Calculated properties

Within LAK, Ta4AlC3 MAX phase is found to have a volume per atom of 13 Å³ per atom. Experiment gives Ta4AlC3 (P63/mmc) a volume of 12.64 Å³/atom (293 K, diffraction).

Within B3LYP, NiSO4·H2O (space group C2/c) is found to have a bulk modulus B of 61 GPa. In the lab, NiSO4·H2O (C2/c) shows a bulk modulus of 63.4 GPa (single crystal, single-crystal XRD in a diamond-anvil cell to 2.3 GPa).